First-principles data

According to GFN1-xTB (tight binding), ordered Sn0.2Si0.8C (R3m, #160) has a lowest optical phonon at the zone centre (negative if imaginary) of 87.52 cm⁻¹.
At the PBE level, Ce2ZrO6 (P-3m1, #164) (+1.6% (0001) biaxial strain) shows a lowest optical phonon at the zone centre (negative if imaginary) of -50.27 cm⁻¹, a mean electronic relative permittivity of 7.409 and a long-wavelength refractive index (mean over directions) of 2.722.
According to PBEsol, ZrCd2 (I4/mmm) has a lowest optical phonon at the zone centre (negative if imaginary) of 96.03 cm⁻¹.
At the SevenNet-l3i5 (machine-learned potential) level, HfZrTiN3 (P3m1, #156) shows a lowest optical phonon at the zone centre (negative if imaginary) of 109.8 cm⁻¹.
According to r2SCAN, TiAl2 (Fm-3m, #225) (lattice parameters set to PtAl2 values) has a lowest optical phonon at the zone centre (negative if imaginary) of 299.9 cm⁻¹.
At the GFN1-xTB (tight binding) level, CuPt-ordered GaP0.5As0.5 (R3m, #160) shows a lowest optical phonon at the zone centre (negative if imaginary) of 58.80 cm⁻¹.
At the PET-MAD-S 1.6 (machine-learned potential) level, ordered GaSb0.5As0.25P0.25 (P-42m, #111) shows a lowest optical phonon at the zone centre (negative if imaginary) of 65.70 cm⁻¹.
At the PET-OMat-S (machine-learned potential) level, TiWIrCu (P4mm, #99) shows a lowest optical phonon at the zone centre (negative if imaginary) of 113.8 cm⁻¹.
At the PBEsol level, wurtzite LiF (P63mc) (+2% biaxial strain in the (0001) plane) shows a lowest optical phonon at the zone centre (negative if imaginary) of 165.2 cm⁻¹, a mean electronic relative permittivity of 1.906, a long-wavelength refractive index (mean over directions) of 1.380 and a birefringence (extraordinary less ordinary index) of 0.006. In the lab, unstrained LiF (Fm-3m) shows a refractive index of 1.39 (visible spectrum). In the lab, unstrained LiF (cubic, Fm-3m) shows an electronic permittivity of 1.9.
According to LDA, anhydrous lithium hydroxide (P4/nmm, #129) (+2% (001) biaxial strain) has a lowest optical phonon at the zone centre (negative if imaginary) of 272.6 cm⁻¹, a mean electronic relative permittivity of 2.469, a long-wavelength refractive index (mean over directions) of 1.571 and a birefringence (extraordinary less ordinary index) of -0.036. When unstrained LiOH (P4/nmm) is measured, the refractive index is 1.464 (at 589 nm).
According to PET-OMat-S (machine-learned potential), Fe5CoB6 (Amm2, #38) has a lowest optical phonon at the zone centre (negative if imaginary) of 161.5 cm⁻¹.
At the LDA level, Cu2InAlO4 (P-3m1) shows a lowest optical phonon at the zone centre (negative if imaginary) of 36.56 cm⁻¹.
At the PBEsol level, Fe2PtPd (P4/mmm) shows a lowest optical phonon at the zone centre (negative if imaginary) of 113.0 cm⁻¹.
According to MACE-MPA-0 (machine-learned potential), tetragonal rutile tin(IV) oxide (-1% (001) biaxial strain) has a lowest optical phonon at the zone centre (negative if imaginary) of 102.6 cm⁻¹.
At the AM05 level, Heusler YAu2In (Fm-3m, #225) shows a lowest optical phonon at the zone centre (negative if imaginary) of 75.80 cm⁻¹.
At the SevenNet-0+D3(BJ) (machine-learned potential) level, KNa4AgSb2 (R-3m) shows a lowest optical phonon at the zone centre (negative if imaginary) of 36.41 cm⁻¹.
At the MACE-MPA-0 (machine-learned potential) level, AgCuAl2S4 (I-4, #82) shows a lowest optical phonon at the zone centre (negative if imaginary) of 48.24 cm⁻¹.
According to PBEsol, an ultrathin sheet of ReSeTe has a lowest optical phonon at the zone centre (negative if imaginary) of 102.5 cm⁻¹.
According to PBE, chalcopyrite beryllium silicon nitride (I-42d, #122) (-1.2% uniaxial deformation along [001]) has a lowest optical phonon at the zone centre (negative if imaginary) of 439.2 cm⁻¹, a mean electronic relative permittivity of 4.572, a long-wavelength refractive index (mean over directions) of 2.138 and a birefringence (extraordinary less ordinary index) of 0.007.
According to MACE-MPA-0 (machine-learned potential), Ni6AlSn2 (P-62m, #189) has a lowest optical phonon at the zone centre (negative if imaginary) of 71.79 cm⁻¹.
According to PBE, Sn2ZnS3 (P-3m1, #164) has a lowest optical phonon at the zone centre (negative if imaginary) of -152.7 cm⁻¹.
According to LDA, zirconium nickel stannide half-Heusler has a lowest optical phonon at the zone centre (negative if imaginary) of 204.2 cm⁻¹.
At the r2SCAN level, nickel monosilicide (Pmmn, #59) shows a lowest optical phonon at the zone centre (negative if imaginary) of 180.0 cm⁻¹.
At the LDA level, alpha-platinic oxide (P-3m1, #164) (+2.4% (0001) biaxial strain) shows a lowest optical phonon at the zone centre (negative if imaginary) of 502.2 cm⁻¹.
At the PBE level, ScYN2 (P3m1, #156) shows a lowest optical phonon at the zone centre (negative if imaginary) of 220.1 cm⁻¹ and a mean electronic relative permittivity of 7.035.
According to Tersoff (force field), Ge5Si (P3m1, #156) (-2% (0001) biaxial strain) has a lowest optical phonon at the zone centre (negative if imaginary) of 97.23 cm⁻¹.
At the r2SCAN level, PbSnSTe (Pmmn, #59) shows a lowest optical phonon at the zone centre (negative if imaginary) of -59.70 cm⁻¹.
At the LDA level, a sheet of MoSeTe shows a lowest optical phonon at the zone centre (negative if imaginary) of 139.5 cm⁻¹.
According to LDA, ordered AlP0.5As0.25Sb0.25 (Pmm2, #25) (-3% (010) biaxial strain) has a lowest optical phonon at the zone centre (negative if imaginary) of 67.68 cm⁻¹.
According to PBE, Al2NP (P-4m2, #115) has a lowest optical phonon at the zone centre (negative if imaginary) of 212.0 cm⁻¹.
According to PET-MAD-S 1.6+D3(BJ) (machine-learned potential), an ultrathin sheet of BiInBr6 (+2.4% equibiaxial in-plane strain) has a lowest optical phonon at the zone centre (negative if imaginary) of 30.76 cm⁻¹.
According to MACE-MPA-0 (machine-learned potential), ordered HgSe0.2Te0.8 (R3m, #160) has a lowest optical phonon at the zone centre (negative if imaginary) of 18.31 cm⁻¹.